Computed values

At the PET-OMat-S (machine-learned potential) level, cubic NiSiTi (F-43m) shows a longitudinal speed of sound in a polycrystal of 7.088 km/s, a transverse speed of sound in a polycrystal of 4.178 km/s and an elastic Debye temperature of 565.9 K.

At the DFT-PBEsol level, monoclinic HfN7NbTaZr4 (Cm) (remark: doubtful: it includes the strain energy of another functional's geometry) shows an energy of formation of -1.72 eV per atom.

Measurements on GeO2 (P42/mnm) find a formation enthalpy of -580 kJ/mol (tetragonal, 298 K). According to DFT-PBE, rutile GeO2 (P42/mnm) has an energy of formation of -1.58 eV per atom.

Experiment gives undoped ClFPb (P4/nmm) a band gap of 5.2 eV (single crystal, reflection spectroscopy). At the DFT-PBEsol level, an In(Pb) center in matlockite (ClFPb) (P4/nmm) (biaxial ε∥ = -1.5% on (001), 25% In) shows a calculated widest gap near the Fermi level of 1.120 eV and a calculated gap between filled and empty levels of 0.000 eV.

According to MACE-MPA-0 (machine-learned potential), the (0 1 0) face of orthorhombic CKNS (6.6 Å thick layer) has a surface energy of 0.18 J/m².

Measurements on bulk LaOI (P4/nmm) find a band gap of 4.82 eV (powder, diffuse reflectance). At the DFT-HSE06 level, a sheet of LaOI (P4/nmm) (1 layer) shows a calculated band gap of 4.82 eV.

According to DFT-PBE, the (11-20) face of rhombohedral AgBiS2 (R-3m) (8.0 Å thick layer) has an electron affinity of 3.84 eV.

At the DFT-r2SCAN level, a V(Se)⁰ center in a sheet of Hf3S6Se2Sn (36 atoms/cell) shows a height between the outermost atoms of 3.482 Å, a mean outward shift of the defect site's first shell of neighbours of 0.187 Å and a largest shift of a host atom of 0.473 Å.

At the DFT (LDA) level, a neutral Rb vacancy in RbLi2CaSe4 (Cm) (32-atom cell) (remark: doubtful) shows a density of states within about 0.4 eV of the Fermi level of 0.284 states/eV per atom.

At the DFT-r2SCAN level, tetragonal Cd3SSe2 (I-4m2) shows a volume of 27.7 Å³ per atom.

Experiment gives Cs2I6Sn (Fm-3m) an ionisation energy of 5.94 eV (powder, 300 K, UPS). According to DFT-PBE, the (1 1 1) face of Cs2I6Sn double perovskite (13.9 Å thick layer) has an ionization potential of 5.72 eV.

According to PET-OMat-S (machine-learned potential), trigonal Ge3La2Ni2Pd2Zn3 (P-3m1) has a volume of 17.9 Å³ per atom.